DFT (PBEsol) gives GaBP₂ in P4̄m2 (in the unit cell of InBP₂) a lowest optical phonon at the zone centre (negative if imaginary) of 172.5 cm⁻¹.
DFT (PBEsol) predicts that AuC₆ in P6/mmm (external pressure of 9 GPa) has a lattice constant a of 4.238 Å, a lattice constant c of 4.695 Å, a density of 6.117 g/cm³, a mean distance to the nearest neighbour of 1.593 Å, a shortest distance from C to its first shell of neighbours of 1.402 Å and a longest distance from C to its first shell of neighbours of 1.418 Å.
DFT (PBEsol) gives BaPbTi2O6 in I4mm (-0.8% biaxial strain in the (001) plane) a hole mass (harmonic mean over directions) of 0.828 m_e, an energy relative to the unstrained cell of 1.268 meV/atom and a mean in-plane stress, positive in tension of -1.878 GPa.
HSE06 hybrid DFT gives In₃P₂As in P3m1 a computed band gap of 0.8 eV.
DFT (PBE) gives MnP-type nickel monosilicide in Pnma a volume of 12 Å³/atom. When NiSi (Pnma) is measured, the volume is 12.15 Å³/atom (diffraction).
PW91 gives In3GaP4 in P-43m (-1% biaxial strain in the (001) plane) a hole mass (harmonic mean over directions) of 0.160 m_e.
DFT (PBEsol) gives barium calcium tantalate (Ba₃CaTa₂O₉) in P6₃/mmc a computed smallest direct gap of 3.652 eV.
r2SCAN meta-GGA gives Li2GeO3 in Cmc21 (+1% biaxial strain in the (010) plane, other dimensions held) an energy relative to the unstrained cell of 1.202 meV/atom and a mean in-plane stress, positive in tension of 1.784 GPa.
r2SCAN meta-GGA gives NbW₂Mo₃C₆ in P3m1 (under uniaxial strain of +4.5% in the [112̄0] direction) a mean transverse strain of -1.064 %.
PET-MAD-S 1.6 (machine-learned potential) predicts that HfZrTi₂O₈ in Cmm2 (under uniaxial strain of +0.5% in the [100] direction) has a volume of 12 Å³/atom.
optB88-vdW gives a sheet of HfZrS4 (+3% uniaxial strain in its plane, at right angles to a shortest lattice vector, other dimensions held) an ionization energy of 6.7 eV.
RPBE gives TaSbV₂O₁₀ in P4 (+1.6% biaxial strain parallel to (001), zero out-of-plane strain) (remark: doubtful) a hole mass (harmonic mean over directions) of 1.990 m_e.